Computed values

formula  space group  system  theory  remark  result  measured
In₂Ga₃AlN₆  Pm, monoclinic  -  HSE06  -  calculated widest gap in the density of states around EF 1.669 eV; calculated gap between the highest occupied and lowest unoccupied levels 1.669 eV  -
Sn₃Si₅  P4̄3m, cubic  -  r2SCAN  -  calculated widest gap in the density of states around EF 0.698 eV; calculated gap between the highest occupied and lowest unoccupied levels 0.698 eV  -
InHF₂  P4/mmm, tetragonal  -  SCAN  -  calculated widest gap in the density of states around EF 1.518 eV; calculated gap between the highest occupied and lowest unoccupied levels 1.518 eV  -
MgZnSn₂O₆  R3, rhombohedral  Cu substitutional on Zn (CuZn), 1 out of 4  HSE06+D3(BJ)  doubtful  calculated widest gap in the density of states around EF 2.032 eV  -
rock-salt silver bromide  Fm3̄m, cubic  neutral Cu in an interstitial position (Cuᵢ), 32 atoms per supercell  GFN1-xTB (tight binding)  -  calculated widest gap in the density of states around EF 1.602 eV; calculated gap between the highest occupied and lowest unoccupied levels 0.000 eV  undoped AgBr (Fm-3m): band gap = 2.8 eV (probably from optical gap)
GeSi₄C₅  P3m1, trigonal  Ga substitutional on Ge (GaGe), 1 out of 4  PBE+D3(BJ)  -  calculated widest gap in the density of states around EF 1.304 eV; calculated gap between the highest occupied and lowest unoccupied levels 0.000 eV  -
GeSi₅N₈  I4̄, tetragonal  neutral Si monovacancy (VSi) (site 2 of 2), 28 atoms per supercell  PBEsol  -  calculated widest gap in the density of states around EF 2.546 eV; calculated gap between the highest occupied and lowest unoccupied levels 0.000 eV  -
germanium selenide  -  neutral Se monovacancy (VSe) in a sheet, 36 atoms per supercell  HSEsol  -  calculated widest gap in the density of states around EF 0.905 eV; calculated gap between the highest occupied and lowest unoccupied levels 0.905 eV  -
WMoSe2Te2  P-6m2  Bi substituting for Mo, 1 in 4  r2SCAN  -  calculated widest gap in the density of states around EF 0.223 eV; calculated gap between the highest occupied and lowest unoccupied levels 0.000 eV  -
In₄TeSeS₂  P3m1, trigonal  -  r2SCAN  -  calculated widest gap in the density of states around EF 0.547 eV; calculated gap between the highest occupied and lowest unoccupied levels 0.547 eV  -
yttrium oxytelluride  I4/mmm, tetragonal  neutral O monovacancy (VO), 25 atoms per supercell  mBJ  doubtful  calculated widest gap in the density of states around EF 0.815 eV  -
calcite CaCO3  R-3c  neutral Li interstitial, 40-atom cell  PBEsol  -  calculated widest gap in the density of states around EF 2.756 eV; calculated gap between the highest occupied and lowest unoccupied levels 1.179 eV  -
GeSi₃O₈  P2/m, monoclinic  Ga substitutional on Si (GaSi) (site 1 of 2), 1 out of 12  PBEsol  -  calculated widest gap in the density of states around EF 3.740 eV; calculated gap between the highest occupied and lowest unoccupied levels 0.000 eV  -
CuPt-ordered InAlP₂  R3m, rhombohedral  Sn substitutional on In (SnIn), 1 out of 13  PBEsol  -  calculated widest gap in the density of states around EF 1.207 eV; calculated gap between the highest occupied and lowest unoccupied levels 0.000 eV  In0.5Al0.5P (zincblende random alloy, F-43m): smallest direct gap = 2.6 eV (film, low-temperature optical absorption)
HfGe2SiO8  Cmmm  N substituting for O (next to 2 Ge and 1 Hf), 12.5% N  HSE06@PBE  -  calculated widest gap in the density of states around EF 1.823 eV; calculated gap between the highest occupied and lowest unoccupied levels 1.768 eV; net spin magnetisation per cell 1 μB; maximum local spin moment 0.273 μB  -
SnGe₃O₈  Cmmm, orthorhombic  neutral Ge monovacancy (VGe) (site 1 of 2), 24 atoms per supercell  PBE  -  calculated widest gap in the density of states around EF 1.278 eV; calculated gap between the highest occupied and lowest unoccupied levels 0.000 eV  -
MgCdZnS3  P3m1  -  PBE  -  calculated widest gap in the density of states around EF 1.618 eV; calculated gap between the highest occupied and lowest unoccupied levels 1.618 eV  -
ZrSi₅N₈  I4̄, tetragonal  Bi substitutional on Si (BiSi) (site 1 of 2), 1 out of 10  HSE06  doubtful: a missing or small moment may come from starting with too little spin, or none  calculated widest gap in the density of states around EF 2.267 eV; calculated gap between the highest occupied and lowest unoccupied levels 0.000 eV; net spin magnetisation per cell 0.000 μB; maximum local spin moment 0.000 μB  -
Si₆C₅Ge  P31m, trigonal  neutral Si monovacancy (VSi) (site 3 of 3), 36 atoms per supercell  HSE06  -  calculated widest gap in the density of states around EF 1.225 eV; calculated gap between the highest occupied and lowest unoccupied levels 0.146 eV  -
Sn₂Ge₃SiN₈  C2, monoclinic  -  HSE06@PBE  -  calculated widest gap in the density of states around EF 2.383 eV; calculated gap between the highest occupied and lowest unoccupied levels 2.383 eV  -
Mg3Zn2O5  I4/mmm  neutral Zn-on-Mg antisite (site 2 of 2), 50-atom cell  r²SCAN0+D4  -  calculated widest gap in the density of states around EF 5.214 eV; calculated gap between the highest occupied and lowest unoccupied levels 5.214 eV  -
Mg2SiGeO6  Cm  -  HSE06@PBE  -  calculated widest gap in the density of states around EF 4.959 eV; calculated gap between the highest occupied and lowest unoccupied levels 4.959 eV  -
Ga₅AlN₆  P3m1, trigonal  Ge substitutional on Ga (GeGa) (site 5 of 5), 1 out of 20  PBE  -  calculated widest gap in the density of states around EF 1.772 eV; calculated gap between the highest occupied and lowest unoccupied levels 0.000 eV  -
SrSnS₃  Pnma, orthorhombic  Bi substitutional on Sn (BiSn), 1 out of 8  HSE06  -  calculated widest gap in the density of states around EF 0.794 eV; calculated gap between the highest occupied and lowest unoccupied levels 0.000 eV; maximum local spin moment 0.135 μB  -